{"formula": "MoNbHfN3", "sg": "P312, No. 149", "xc": "r2SCAN meta-GGA", "average volume per atom [Å^3/atom]": 10.9}
{"formula": "InCuPdHf", "sg": "Imm2, No. 44", "xc": "HSE06 hybrid DFT", "average volume per atom [Å^3/atom]": 17.0}
{"formula": "CuMo2Nb", "sg": "P4/mmm, No. 123", "xc": "MACE-MPA-0 (machine-learned potential)", "average volume per atom [Å^3/atom]": 15.3}
{"formula": "Cd5STe4", "sg": "Imm2, No. 44", "xc": "N12", "average volume per atom [Å^3/atom]": 32.4}
{"formula": "Sr4SbAs3H4", "sg": "Cm, No. 8", "xc": "SevenNet-0+D3(BJ) (machine-learned potential)", "remark": "doubtful: it relaxed to a cell whose proportions differ from the given one's by over 8%", "average volume per atom [Å^3/atom]": 22.7}
{"formula": "Ni2AgMo", "sg": "I4/mmm, No. 139", "xc": "HISS", "average volume per atom [Å^3/atom]": 13.0}
{"formula": "Rb2RuO2Cl4", "sg": "I4/mmm", "xc": "vdW-DF-cx", "average volume per atom [Å^3/atom]": 25.2}
{"formula": "WNb3Ta2C4", "sg": "Pm, No. 6", "xc": "PET-MAD-S 1.6 (machine-learned potential)", "average volume per atom [Å^3/atom]": 12.6}
{"formula": "Zr2GeC", "sg": "R-3m, No. 166", "xc": "DFT (PBEsol)", "average volume per atom [Å^3/atom]": 16.1}
{"formula": "AgBa2", "sg": "P-3m1, No. 164", "xc": "PET-OMAD-S (machine-learned potential)", "average volume per atom [Å^3/atom]": 50.1}
{"formula": "Pb4GeSn3", "sg": "Cm", "xc": "HSE06 hybrid DFT", "average volume per atom [Å^3/atom]": 36.7}
{"formula": "NiCuIn4", "sg": "P4/mmm", "case": "at 1.5 GPa", "xc": "HSE06 hybrid DFT", "average volume per atom [Å^3/atom]": 19.9}
{"formula": "aluminum orthoniobate", "sg": "I-4m2, No. 119", "case": "Imm2 before geometry optimization", "xc": "r²SCAN+D3(BJ)", "average volume per atom [Å^3/atom]": 11.3}
{"formula": "strontium zincate", "sg": "Pnma, No. 62", "case": "pressurized to 8 GPa", "xc": "DFT (PBEsol)", "average volume per atom [Å^3/atom]": 12.3, "measured": "SrZnO2 (Pnma) at ambient pressure: volume = 13.90 Å³/atom (diffraction)"}
{"formula": "Ruddlesden-Popper ZrBa2O4", "sg": "I4/mmm, No. 139", "case": "pressurized to 6 GPa", "xc": "DFT-LDA", "average volume per atom [Å^3/atom]": 15.6, "measured": "ZrBa2O4 (I4/mmm) at ambient pressure: volume = 17.16 Å³/atom (diffraction)"}
{"formula": "W2Mo2Si7Ge", "sg": "I4mm", "case": "at 3 GPa", "xc": "r²SCAN+SOC", "average volume per atom [Å^3/atom]": 13.4}
{"formula": "GaPtZr", "sg": "P63/mmc, No. 194", "case": "uniaxial [11-20] strain of +0.75%", "xc": "PET-MAD-S 1.6 (machine-learned potential)", "average volume per atom [Å^3/atom]": 17.2}
{"formula": "Hf3S4Se2", "sg": "P31m, No. 157", "xc": "r²SCAN+D3(BJ)", "average volume per atom [Å^3/atom]": 23.4}
{"formula": "VCa2I6", "sg": "P-31m, No. 162", "xc": "DFT-LDA", "average volume per atom [Å^3/atom]": 35.1}
{"formula": "InKTe2", "sg": "I-4m2, No. 119", "xc": "PET-OMat-S+D3(BJ) (machine-learned potential)", "average volume per atom [Å^3/atom]": 35.7, "measured": "InKTe2 (I4/mcm): volume = 33.53 Å³/atom (diffraction)"}
{"formula": "TaGeSe2", "sg": "P-6m2, No. 187", "xc": "SCAN+rVV10", "average volume per atom [Å^3/atom]": 21.6}
{"formula": "palladium", "case": "uniaxial [110] strain of +3.6%", "xc": "DFT (PBEsol)", "average volume per atom [Å^3/atom]": 14.7, "measured": "unstrained Pd (Fm-3m): volume = 14.75 Å³/atom (diffraction)"}
{"formula": "β-W-type InNb3", "xc": "MS-B86bl", "average volume per atom [Å^3/atom]": 18.6, "measured": "volume = 18.64 Å³/atom (diffraction)"}
{"formula": "Hg2MgSe2Te", "sg": "Imm2, No. 44", "xc": "r²SCAN+rVV10", "average volume per atom [Å^3/atom]": 30.0}
{"formula": "MgSr2BaSi2O8", "sg": "P-3m1, No. 164", "xc": "rigid-ion Morse (force field)", "average volume per atom [Å^3/atom]": 13.6}
{"formula": "montroydite (mercury monoxide)", "xc": "DFT-LDA", "average volume per atom [Å^3/atom]": 14.3, "measured": "volume = 16.07 Å³/atom (diffraction)"}
{"formula": "cubic boron monoarsenide", "case": "pressurized to 3 GPa", "xc": "GFN1-xTB (tight binding)", "average volume per atom [Å^3/atom]": 12.8, "measured": "BAs (F-43m) at ambient pressure: volume = 13.63 Å³/atom (diffraction)"}
{"formula": "SiC", "sg": "Cmmm", "case": "at 9 GPa", "xc": "PET-MAD-S 1.6+D3(BJ) (machine-learned potential)", "remark": "doubtful: it relaxed to a cell whose proportions differ from the given one's by over 8%", "average volume per atom [Å^3/atom]": 12.6, "measured": "SiC (24-layer polytype, R3m) at ambient pressure: volume = 10.37 Å³/atom (diffraction)"}
{"formula": "Al6PdCa", "sg": "P4/mmm, No. 123", "xc": "MS-PBEl", "average volume per atom [Å^3/atom]": 19.6}
{"formula": "Al4NbLu", "sg": "F-43m, No. 216", "xc": "r2SCAN meta-GGA", "average volume per atom [Å^3/atom]": 17.3}
{"formula": "4H hexagonal metallic silver", "xc": "EAM (force field)", "average volume per atom [Å^3/atom]": 17.1, "measured": "volume = 18.04 Å³/atom (diffraction)"}
{"formula": "NbTaAu2Ag4Se8", "sg": "P-4m2, No. 115", "xc": "PET-MAD-S 1.6 (machine-learned potential)", "average volume per atom [Å^3/atom]": 29.2}